According to DFT-PBEsol, LaSr3Pd (I4mm) (remark: without LO-TO splitting) has a maximum zone-center phonon frequency (no LO-TO splitting) of 150 cm^-1. At the PET-OMAD-S (machine-learned potential) level, Cu3VS4 (I-42m, no. 121) shows an elastic modulus C44 of 22.36 GPa, an isotropic Poisson ratio (VRH) of 0.404, a longitudinal sound velocity vl (polycrystalline) of 5.181 km s⁻¹, a transverse wave speed cT in a polycrystalline solid of 2.079 km s⁻¹ and a Debye temperature derived from elastic moduli of 271.6 K. At the PET-OMat-S (machine-learned potential) level, Ta3Nb3Pt2 (Pmm2, no. 25) shows a lowest optical phonon frequency at Γ (imaginary shown as negative) of 80.59 cm^-1. At the MN15-L level, nitrogen (P63/mmc, no. 194) shows a calculated minimum direct band gap of 7.533 eV. When N2 (Pa-3) is measured, the optical gap is 8.5 eV (film, 6 K, VUV absorption). According to hybrid DFT (HSE06), MgHgZn2Te4 (Amm2, no. 38) ((010) in-plane biaxial strain of -2%) has a calculated band gap Eg of 1.38 eV. According to DFT (LDA), Mn2In (Cmcm) (remark: not the ground state) has a calculated band gap Eg of 0.00 eV. At the SG4 level, Pb6SiSe8 (F-43m, no. 216) (remark: doubtful) shows a harmonic average of the effective mass of holes over crystal directions of 0.849 m0. According to PBEsol+DMFT, RuMnPt3Ni (P4mm) (at 2 GPa) has a maximum PM-phase persistent d-shell moment of 3.828 μB and a max. d-shell μ_inst of 3.949 μB. According to HSE06+D3, Zr2Sn2S5Se3 (P3m1, no. 156) has a mean atomic volume of 24.4 Å3/atom. At the DFT (r2SCAN) level, La2Co4InGa3 (P-4m2, no. 115) (-0.5% uniaxial deformation along [001]) shows a lattice parameter a of 4.214 Å, a unit-cell parameter c of 9.961 Å, a mass per unit volume of 7.862 g/cc, an average nearest-neighbor distance of 2.575 Å, a shortest bond length from La to its first coordination sphere of 3.126 Å and a maximum first-shell La–neighbour separation r_max of 3.441 Å. According to MS2, TaSn3S8 (P-3m1, no. 164) ((0001) in-plane biaxial strain of -1.5%) has a DOS within ~0.4 eV of EF of 0.151 states/eV per atom. According to hybrid DFT (HSE06), lead zirconate (Amm2, no. 38) (sheared by +3% between the [100] and [010] axes) has a calculated band gap Eg of 3.66 eV. At the MACE-MPA-0+D3(BJ) (machine-learned potential) level, Ba3SiSe (Imma, no. 74) shows a K0 of 29 GPa. At the DFT (r2SCAN) level, InHfTi2N4 (P2/m) shows a DOS within ~0.2 eV of EF of 0.467 states/eV per atom. At the MACE-MPA-0 (machine-learned potential) level, ZrTa2Ti3Ge2Si (Amm2, no. 38) shows a shear modulus (VRH average) of 93.83 GPa, a polycrystalline Young's modulus (Hill) of 237.9 GPa, an isotropic Poisson ratio (VRH) of 0.268, a longitudinal sound velocity vl (polycrystalline) of 5.875 km s⁻¹, a transverse wave speed cT in a polycrystalline solid of 3.310 km s⁻¹ and a Debye temperature derived from elastic moduli of 429.8 K. At the DFT (r2SCAN) level, Pb3GeSe4 (I4/mmm, no. 139) shows an absorption edge at α = 10 μm⁻¹ of 1.351 eV, a reflectivity at 589 nm of 54.61 %, a RI at 589 nm of 5.698, an optical extinction coefficient at a wavelength of 589 nm of 2.313, a RI at 193 nm of 0.812 and an optical extinction coefficient at a wavelength of 193 nm of 1.435. At the DFT (r2SCAN) level, C4H6 (C2/m, no. 12) (remark: doubtful) shows a harmonic average of the effective mass of holes over crystal directions of 1.332 m0. At the DFT (r2SCAN) level, ZrSn (Cmcm, no. 63) shows a mass per unit volume of 7.542 g/cc, an average nearest-neighbor distance of 2.890 Å, a lattice parameter a of 4.075 Å, a cell parameter along the b axis of 10.76 Å, a unit-cell parameter c of 4.218 Å and an average distance from the Sn site to its 9 nearest neighbors of 3.015 Å. According to DFT (r2SCAN), A15 V3Au (Pm-3n) (-1% uniaxial strain along [110]) has a DOS within ~0.2 eV of EF of 1.591 states/eV per atom, an E_strain of 0.838 meV per atom and an applied uniaxial stress (σ > 0 for tension) of -1.844 GPa. At the OFR2 level, Y3TiCo8 (R3m) (remark: doubtful) shows a calculated band gap Eg of 0.00 eV. At the PET-OMat-S (machine-learned potential) level, Ir2Pt3Cu2 (R3m, no. 160) shows a mean atomic volume of 14.4 Å3/atom. According to HSE06+D3(BJ), C2H4N2S2 (P21/c, no. 14) (remark: doubtful) has a harmonic average of the effective mass of holes over crystal directions of 1.564 m0. At the HSE12s level, SrCaSe4 (P4/nbm) shows a calculated band gap Eg of 1.44 eV. At the DFT (LDA) level, Mn5Al (Cmmm, no. 65) (remark: doubtful: it includes the strain energy of another functional's geometry) shows an E_form of -0.10 eV atom⁻¹. At the SevenNet-l3i5 (machine-learned potential) level, BaHSeBr (P63mc, no. 186) shows an E_form of -1.33 eV atom⁻¹. According to hybrid DFT (HSE06), CdAuF5 (P-1, no. 2) has a Debye temperature derived from elastic moduli of 185.4 K. At the DFT-PBEsol level, Sr2NiI (P21/m, no. 11) shows a DOS within ~0.2 eV of EF of 0.595 states/eV per atom. According to DFT (r2SCAN), Ba3RhC3N3 (P63/m) (+1.6% uniaxial strain along [11-20]) has a lattice parameter a of 9.248 Å, a unit-cell parameter c of 5.805 Å, a mass per unit volume of 4.527 g/cc, an average nearest-neighbor distance of 1.762 Å, a shortest bond length from Ba to its first coordination sphere of 2.762 Å and a maximum first-shell Ba–neighbour separation r_max of 3.613 Å. Experiment gives unstrained Ba3RhC3N3 (P63/m) a = 9.233, c = 5.816 Å (293 K, synchrotron powder diffraction). At the TPSSh level, beta-oxygen (O) shows a largest local spin magnetic moment μ_spin of 0.811 μB. At the r2SCAN+D3(BJ)-ATM+SOC level, TaSbRh6 (P4/mmm) (-1.2% uniaxial strain along [110]) shows a DOS within ~0.2 eV of EF of 0.567 states/eV per atom. At the RPA@r2SCAN level, CdMoN2 (P63mc, no. 186) shows an E_form of -0.05 eV atom⁻¹. At the DFT (r2SCAN) level, W2Co3Ag3 (Amm2) shows a mean atomic volume of 14.5 Å3/atom.